Within r²SCAN, TaW3 [Pm-3m] is found to have an atomic volume of 16.8 Å³ per atom.

InW [Pm-3m] was studied in r²SCAN, where its atomic volume equals 17.9 Å³ per atom.

Within r²SCAN, Zr2CB [P-3m1] is found to have an atomic volume of 13.8 Å³ per atom.

Within LDA, WMo2 [P-3m1] is found to have an atomic volume of 15.2 Å³ per atom.

zinc-blende GaAs [F-43m] (-1% uniaxial strain along [110]) was studied in r²SCAN, where its atomic volume equals 22.6 Å³ per atom. Measurements on unstrained GaAs (F-43m) find a volume of 22.59 Å³/atom (diffraction).

Within PBE, quicklime (CaO) is found to have an atomic volume of 14.1 Å³ per atom. Experiment gives it a volume of 13.95 Å³/atom (298 K, diffraction).

Within LDA, hexagonal La2O3 [P-3m1] is found to have an atomic volume of 15.5 Å³ per atom. In experiments on La2O3 (Ia-3), the volume is 18.62 Å³/atom (diffraction).

Within PBEsol, MgAl2O4 spinel [Fd-3m] (-1.5% biaxial strain in the (001) plane) is found to have an atomic volume of 9.4 Å³ per atom. Experimentally, unstrained MgAl2O4 (Fd-3m) has a volume of 9.87 Å³/atom (diffraction).

CaAlSiH [P3m1] (-3% biaxial strain in the (0001) plane) was studied in PBEsol, where its atomic volume equals 16.2 Å³ per atom.

Within LDA, BaHgO2 [R-3m] is found to have an atomic volume of 22.5 Å³ per atom. In the lab, BaHgO2 (P6322) shows a volume of 20.59 Å³/atom (diffraction).

Within LDA, ordered NaI0.75Br0.25 [Pm-3m] is found to have an atomic volume of 29.2 Å³ per atom.

niobium monoxide (NbO) [Pm-3m] was studied in PET-OMat-S (machine-learned potential), where its atomic volume equals 12.9 Å³ per atom. When it is measured, the volume is 12.44 Å³/atom (diffraction).

ZrWAl6 [P4/mmm] was studied in PBEsol, where its atomic volume equals 15.9 Å³ per atom.

C15 CaNi2 was studied in LDA, where its atomic volume equals 14.0 Å³ per atom.

Within PBE+D3(BJ), BeO [F-43m] is found to have an atomic volume of 6.8 Å³ per atom. When BeO (P63mc) is measured, the volume is 6.90 Å³/atom (diffraction).

Within PET-OMAD-S (machine-learned potential), fluorite-type platinum dialuminide (+1.5% biaxial strain in the (110) plane) is found to have an atomic volume of 17.3 Å³ per atom. Experiment gives unstrained PtAl2 (Fm-3m) a volume of 17.20 Å³/atom (diffraction).